Computed values

Li2SiO3 (space group Cmc21), -2.4% biaxial strain in the (001) plane
functional: rev-vdW-DF2
V/N: 9.6 Å³/atom
experiment: unstrained Li2SiO3 (Cmc21): volume 9.83 Å³/atom (298 K, diffraction)

fcc LaH3, +0.5% uniaxial strain along [110]
functional: PBE
V/N: 10.8 Å³/atom

α-NiS
functional: LDA
V/N: 12.5 Å³/atom
experiment: volume 13.71 Å³/atom (300 K, diffraction)

Au2In6Sn (space group P-3m1), P-3m1 order with 33% unlike pairs
functional: PBEsol
V/N: 25.4 Å³/atom

AgBiSe2 (space group P3m1)
functional: PBE
V/N: 33.1 Å³/atom
experiment: AgBiSe2 (R-3m): volume 24.77 Å³/atom (diffraction)

Hf3W3Zr2C4 (space group P3m1), +1.2% biaxial strain in the (0001) plane
functional: PBEsol
V/N: 14.8 Å³/atom

La2VMoN4 (space group P-6m2)
functional: PET-MAD-S 1.6 (machine-learned potential)
V/N: 12.5 Å³/atom

YSnGe (space group Cmcm)
functional: PBE
V/N: 23.9 Å³/atom

Ti4GaC2Bi (space group P-6m2)
functional: PET-OMat-S (machine-learned potential)
V/N: 15.0 Å³/atom

AgAl (space group P-6m2)
functional: EAM (force field)
remark: doubtful: it relaxed to a cell whose proportions differ from the given one's by over 8%
V/N: 16.9 Å³/atom
experiment: AgAl (R-3m): volume 17.18 Å³/atom (diffraction)

AlTaO4 (space group Cmmm)
functional: r2SCAN
V/N: 10.3 Å³/atom
experiment: AlTaO4 (C2/m): volume 11.73 Å³/atom (diffraction)

CsCl-type HfRu
functional: PBE
V/N: 17.1 Å³/atom
experiment: volume 16.77 Å³/atom (diffraction)

HgP2 (space group P21/c)
functional: r2SCAN
V/N: 23.2 Å³/atom

cristobalite-type AlPO4 (space group I-4)
functional: BLYP
V/N: 16.7 Å³/atom
experiment: AlPO4 (P3221): volume 12.88 Å³/atom (298 K, diffraction)

SrAl2ZrO6 (space group R32)
functional: rigid-ion Morse (force field)
V/N: 10.4 Å³/atom

Co3Pt3Ni2 (space group R3m)
functional: EAM (force field)
V/N: 12.6 Å³/atom

Ca2YNbO6 (space group Cc)
functional: r2SCAN
V/N: 14.7 Å³/atom

PbMgSeTe (space group P3m1), at 3 GPa
functional: revTPSS
V/N: 32.0 Å³/atom

TaRuCoIn (space group P4mm)
functional: PBE
V/N: 15.7 Å³/atom

Nb2HfN3 (space group C2/m)
functional: PET-MAD-S 1.6 (machine-learned potential)
V/N: 11.1 Å³/atom

SiO2 (space group Pna21), -3% biaxial strain in the (001) plane
functional: PET-MAD-S 1.6 (machine-learned potential)
V/N: 13.8 Å³/atom
experiment: unstrained SiO2 (P3121): volume 12.56 Å³/atom (diffraction)

Nb2AsP (space group Cm), -1.5% uniaxial strain along [100]
functional: r2SCAN
V/N: 16.6 Å³/atom

Ga3AlB2N6 (space group Cm), at 10 GPa
functional: r2SCAN
V/N: 9.0 Å³/atom

InGa3N3As (space group Amm2)
functional: r2SCAN
V/N: 14.9 Å³/atom